DFT results

crystal & space group & system & functional & mean atomic volume [Å3/atom] & lab value \\
\hline
Mg$_{3}$N$_{2}$ & R$\bar{3}$c & - & LDA & 11.6 & - \\
BaSrIn$_{4}$S$_{4}$Se$_{4}$ & C222 & at 4 GPa & BEEF-vdW & 27.1 & - \\
B19 TiPd & - & -1.2% biaxial strain in the (100) plane & PET-MAD-S 1.6 (machine-learned potential) & 15.2 & unstrained TiPd (Pm-3m): volume = 16.08 Å³/atom (diffraction) \\
NaLiCo$_{2}$O$_{4}$ & R$\bar{3}$m & 1 + 1 superlattice & r2SCAN & 8.6 & - \\
MgLa$_{2}$Y & P4/mmm & - & PBEsol & 31.3 & - \\
ferroelectric LiNbO3 & R3c & -1.2% uniaxial strain along [0001] & optPBE-vdW & 10.8 & unstrained LiNbO3 (R3c): volume = 10.62 Å³/atom (293 K, diffraction) \\
HfSSe & P3m1 & - & rVV10 & 24.1 & - \\
laitakarite (Bi$_{4}$Se$_{2}$S) & - & at 1.5 GPa & HSE06+D3(BJ) & 27.2 & - \\